{"compound": "1T-tantalum diselenide", "space_group": "P-3m1, No. 164", "system": "(0001) biaxial strain, ε∥ = -2.25%", "method": "WC", "density of states within about 0.4 eV of the Fermi energy [states/eV per atom]": 0.444}
{"compound": "KTaO3", "space_group": "Pm-3m", "measured": "a = 3.989 Å (single crystal)", "method": "DFT-PBEsol", "unit-cell parameter a [Å]": 3.990}
{"compound": "C49 titanium disilicide", "space_group": "Cmcm, No. 63", "system": "neutral Si vacancy (8-fold site), silicon-rich, 30 atoms/cell", "method": "DFT (r2SCAN)", "defect formation enthalpy ΔHf [eV]": 1.27}
{"compound": "ScAlInGaO6", "space_group": "R3", "method": "DFT (r2SCAN)", "formation energy [eV atom⁻¹]": -2.72}
{"compound": "rubidium fluoride (RbF)", "space_group": "Fm-3m, No. 225", "system": "(001) face, 10.9 Å thick layer", "method": "DFT (LDA)", "E_vac − E_CBM [eV]": 0.92}
{"compound": "gold monobromide (AuBr)", "space_group": "Fddd, No. 70", "system": "substitutional S impurity at the Br site, 6.25% S doping, +2% biaxial strain in the (110) plane", "method": "PBE+D3(BJ)", "net spin magnetization integrated over the cell [μ_B]": 1, "largest local magnetic moment (spin contribution) [μ_B]": 0.378}
{"compound": "Mo3Se5S", "system": "sheet", "method": "GFN1-xTB (tight binding)", "remark": "doubtful: the cell and its end members may not have kept one structure", "alloy formation energy referenced to the corresponding MoSe₂ and MoS₂ sheets [meV/atom]": -4.323}
{"compound": "TaNbC2", "space_group": "P-6m2", "method": "SCAN", "remark": "doubtful: it includes the strain energy of another functional's geometry", "formation energy [eV atom⁻¹]": -0.52}
{"compound": "WC-type niobium mononitride", "system": "(11-20) face, 7.4 Å thick layer", "method": "DFT-PBE", "density of states within about 0.2 eV of the Fermi energy [states/eV per atom]": 0.564}
{"compound": "chromium tetraboride (CrB₄)", "space_group": "Pnnm, No. 58", "system": "substitutional S impurity at the B site (4-fold site), 6.25% S-doped", "method": "DFT (LDA)", "density of states within about 0.4 eV of the Fermi energy [states/eV per atom]": 0.253}
{"compound": "zinc blende cobalt mononitride", "system": "(110) face, 7.5 Å thick layer", "method": "PW91", "work function φ [eV]": 5.23}
{"compound": "WGeSi", "space_group": "I4mm, No. 107", "system": "substitutional Sb impurity at the Ge site, 1 out of 9", "method": "DFT-PBEsol", "density of states within about 0.4 eV of the Fermi energy [states/eV per atom]": 0.208}
{"compound": "In4AlPAs4", "space_group": "Cm", "method": "DFT (r2SCAN)", "unit-cell parameter a [Å]": 14.02, "cell length b [Å]": 4.217, "unit-cell edge length c [Å]": 10.36}
{"compound": "diamond cubic Si", "space_group": "Fd-3m", "system": "(111) surface, 6.3 Å film, hydrogen-capped", "measured": "bulk Si (diamond cubic, Fd-3m): band gap = 1.12 eV (300 K, absorptance spectroscopy with Tauc analysis)", "method": "HSE06@PBE", "computed VBM–CBM gap [eV]": 2.07}
{"compound": "Ge₇C", "space_group": "P-3m1, No. 164", "system": "neutral Ge interstitial, germanium-rich, 48 atoms/cell", "method": "PET-MAD-S 1.6 (machine-learned potential)", "defect formation enthalpy ΔHf [eV]": -0.14}
{"compound": "AlBN2", "space_group": "R3m", "system": "neutral Al vacancy, 28-atom cell, from the pure elements", "method": "DFT-PBEsol", "defect formation enthalpy ΔHf [eV]": 7.57}
{"compound": "hafnium nitride bromide (HfNBr)", "space_group": "Pmmn, No. 59", "system": "2D slab, 1-layer", "method": "optB88-vdW", "energy of cleavage [J m⁻²]": 0.33}
{"compound": "zinc blende indium(III) phosphide", "system": "(110) face, 8.4 Å thick layer", "measured": "electron affinity = 4.4 eV ((110) face, derived from the photoelectric threshold)", "method": "HSE06@PBE", "E_vac − E_CBM [eV]": 3.68}
{"compound": "CoFe", "system": "(110) film, about 8 Å thick, with Al for the outermost Fe", "method": "DFT-PBE", "average nearest-neighbor distance ⟨dNN⟩ [Å]": 2.412, "height difference Δz between the highest and lowest atoms [Å]": 6.142, "minimum distance d_min from a substitution site to any atom in the rest of the slab [Å]": 2.468}
{"compound": "PbSb₂Te₄", "space_group": "R-3m, No. 166", "measured": "a = 4.351, c = 41.712 Å (trigonal)", "method": "r²SCAN+rVV10", "unit-cell parameter a [Å]": 4.368, "unit-cell edge length c [Å]": 42.39, "density [g/cc]": 6.837, "average nearest-neighbor distance ⟨dNN⟩ [Å]": 3.090, "mean interlayer distance [Å]": 14.13}
{"compound": "SrAl₂Si₂", "system": "(11-20) thin film, ~8 Å thick, indexed on the ordered crystal's axes, outermost Sr replaced by Y", "method": "HSE03", "computed VBM–CBM gap [eV]": 0.00}
{"compound": "PbTiO₂S", "space_group": "P4mm, No. 99", "system": "neutral S vacancy, calculated in a cell of 30 atoms", "method": "DFT-PBE", "mean outward relaxation of the nearest neighbours around the defect [Å]": 0.201, "maximum host-atom displacement [Å]": 0.201}
{"compound": "ordered ZnS₀.₅Se₀.₅", "space_group": "P-4m2, No. 115", "system": "neutral Se vacancy, calculated in a cell of 32 atoms", "method": "DFT-PBEsol", "mean outward relaxation of the nearest neighbours around the defect [Å]": -0.202, "maximum host-atom displacement [Å]": 0.685}
{"compound": "NbWO4", "space_group": "P-421m", "system": "(100) surface, 7.4 Å film", "method": "DFT-PBE", "remark": "doubtful: it includes the strain energy of another functional's geometry", "γ_surf [J m⁻²]": 1.21}